Computed values

Crystal	Symmetry	Case	Functional	Remark	Net moment [μB/atom]	lab value
Mn2In2N3Cl3	P-6m2	-	DFT (PBE)	-	0.7	-
Ni2PtCoCu4	P4/mmm	-	vdW-DF	-	0.3	-
Zn4VN4	P-43m	-	WC	-	0.1	-
NiCoO4	-	2D sheet, uniaxial strain εxx = -1%, x ∥ shortest lattice vector	hybrid DFT (HSE06)	-	0.2	-
AlFeBO4	Pnma	-	DFT (r2SCAN)	-	0.0	-
L12 Fe3Ga	Pm-3m	spins alternating (111) planes	DFT (PBEsol)	-	0.0	-
L10 FeNi	P4/mmm	+3% (100) biaxial strain	BLYP	-	1.7	unstrained FeNi (alloy, Fm-3m): saturation moment per atom = 1.64 μB (magnetic induction)
RuFeCoSi	F-43m	-	WC	-	1.1	saturation moment per atom = 1.2 μB (5 K, isothermal magnetisation)
CoMn3Ge4	R3	P = 4 GPa	DFT (PBE)	-	0.8	-
Zn3AuMn4	P4/mmm	under uniaxial strain of +1% in the [100] direction, other dimensions fixed	DFT (PBEsol)	-	1.8	-
CrAgTe2	R3m	+1% (0001) biaxial strain	revPBE+U	-	0.8	-
CrHfN	Cmmm	sheared by +1.12% between the [100] and [001] axes	DFT (PBE)	-	0.2	-
manganese silicon nitride (MnSiN2)	Pna2_1	+3.6% (001) biaxial strain	DFT (r2SCAN)	-	0.0	-
Fe3SnGe2	P-6m2	magnetic ordering: ferromagnetic	DFT (PBE)	-	0.7	-
CoCs2SiO4	Cmc2_1	magnetic ordering: ferromagnetic	PBE+U	-	0.4	-
PtCo4Fe5	P4/mmm	-	MS2	-	2.2	-
Ag3V	Pm-3m	under uniaxial strain of +1% in the [111] direction, other dimensions fixed	DFT (LDA)	-	0.8	-
CoMgF4	Cmmm	-	vdW-DF-cx	-	0.5	-
MnGeS2	C2/m	-0.5% (001) biaxial strain	WC	-	0.0	-
CoFe3B4	C222_1	-	DFT (LDA)	-	0.5	-
VTiNb2Se8	C2/m	-	DFT (r2SCAN)	-	0.2	-
Mn3Cu3HgAl5	P4mm	-	DFT (PBEsol)	-	0.5	-
MnPTe3	-	2D sheet	DFT (PBEsol)	-	0.8	-
manganese selenide (MnSe)	Pmc2_1	ε_[100] = -3%, uniaxial	DFT (LDA)	-	0.0	-
Mn2YbSb2	P-3m1	-1% (0001) biaxial strain	DFT (PBE)	-	0.0	-
VTiCrN3	P-3m1	-	DFT (PBEsol)	-	0.3	-
calcite-type vanadium borate	-	(0001) biaxial strain, ε∥ = +2.4%, ε⊥ = 0	DFT (PBE)	-	0.4	unstrained VBO3 (R-3c): saturation moment per atom = 0.362 μB (single crystal, static magnetisation)
HfCrAgS4	P2/m	under uniaxial strain of +1.6% in the [100] direction, other dimensions fixed	DFT (PBE)	-	0.4	-
Eu6Os8Zn15	Fm-3m	-	PBE+U	-	1.4	-
Na2ZnCrF7	Imma	-	DFT (r2SCAN)	-	0.3	-
Ge2VSbTe5	P3m1	-0.75% (0001) biaxial strain	rev-vdW-DF2	-	0.2	-
manganese telluride (MnTe)	P6_3/mmc	ε_[11-20] = +1%, uniaxial	TPSS	not the ground state	2.0	-